rev-vdW-DF2 run on WMo3Te8 (Imm2), -1.2% uniaxial strain along [010] finished: volume = 25.1 Å³ per atom
PBEsol run on Ir4GeSi3 (Pm) finished: density of states within about 0.2 eV of the Fermi level = 0.448 states/eV per atom
rigid-ion Morse (force field) run on layered perovskite Sr2TiO4 finished: elastic constant C44 = 48.46 GPa
PBEsol run on Mo2TiN3 (P-3m1), at 1.5 GPa finished: density of states within about 0.2 eV of the Fermi level = 0.491 states/eV per atom
PBEsol run on siderite (FeCO3) (R-3c), spins ferromagnetic finished: volume = 9.4 Å³ per atom [lab value: FeCO3 (R-3c): volume 9.77 Å³/atom (diffraction)]
LDA run on PtTe2 (Fd-3m), on the lattice of SnTe2 (remark: doubtful: the gap is so narrow that the bands may be crossed or inverted) finished: computed band gap = 0.05 eV [lab value: PtTe2 (1T monolayer, P-3m1): band gap 0.51 eV (monolayer, film, scanning tunneling spectroscopy)]
r2SCAN+rVV10 run on FeCu3 (P4/mmm), +2.4% biaxial strain in the (001) plane finished: net moment = 0.00 μB per atom
HSE06 run on SiGe (P-3m1), +3% biaxial strain in the (0001) plane (remark: doubtful: the step to a band edge, which was taken from another method's bands, may not hold here) finished: computed band gap = 0.27 eV [lab value: Si0.5Ge0.5 (alloy, amorphous): optical gap 1.45 eV (film, hydrogenated a-Si,Ge:H, about 50 at.% Ge, glow discharge, Tauc plot)]
PBE+D3(BJ) run on wurtzite ZnO (P63mc) finished: elastic constant C33 = 206.5 GPa, elastic constant C44 = 34.25 GPa [lab value: C33 211 GPa, C44 42.47 GPa]
PBEsol run on Li2NbOsS6 (R-3), at 4 GPa finished: change in volume = -5.277 %
r²SCAN run on Co2Ge (Pnma) finished: net moment = 0.54 μB per atom
PBEsol run on Sn9Si3O16 (C222) (remark: doubtful) finished: mean electron mass = 0.47 electron masses
r²SCAN run on Hf4Ti3N7 (C2/m), +1% uniaxial strain along [010] finished: volume = 10.8 Å³ per atom
PBE run on ZrNiGeSi (Pmn21) finished: density of states within about 0.2 eV of the Fermi level = 0.292 states/eV per atom
vdW-DF-cx run on Mg3Zn4S3Se4 (Imm2), -4.5% biaxial strain in the (001) plane finished: mean electron mass = 0.16 electron masses
PBE run on GaLu3O6 (Cm) finished: lowest optical phonon at the zone centre (negative if imaginary) = 55.77 cm⁻¹
PBE run on InBP2 (P-4m2), +3% biaxial strain in the (001) plane finished: volume = 18.8 Å³ per atom
PBE run on Rh2Co4Ni (Imm2), -1.6% biaxial strain in the (100) plane finished: lattice constant a = 2.625 Å, lattice constant b = 3.533 Å, lattice constant c = 17.72 Å, density = 10.11 g/cm³, mean distance to the nearest neighbour = 2.430 Å, shortest distance from Ni to its first shell of neighbours = 2.408 Å
PBEsol run on CsCl-type LiCl finished: computed band gap = 4.32 eV [lab value: LiCl (rock salt, Fm-3m): band gap 9.4 eV (mostly low-temperature values)]
SevenNet-l3i5 (machine-learned potential) run on Ta2TiC3 (P-3m1), -2.25% biaxial strain in the (11-20) plane finished: energy relative to the unstrained cell = 19.65 meV/atom, mean in-plane stress, positive in tension = -13.18 GPa
PBEsol run on BaSrTi2O6 (I4mm), +4.5% uniaxial strain along [100], other dimensions held (remark: without LO-TO splitting) finished: top optical phonon = 752 cm⁻¹
PBE run on cubic Rb2SiF6 (Fm-3m) finished: volume = 17.9 Å³ per atom
LAK run on Au3Cu3Sb2 (Pmm2) (remark: doubtful: it includes the strain energy of another functional's geometry) finished: energy of formation = 0.22 eV per atom
HSEsol run on Pb2BiVO6 (Amm2) finished: computed band gap = 2.02 eV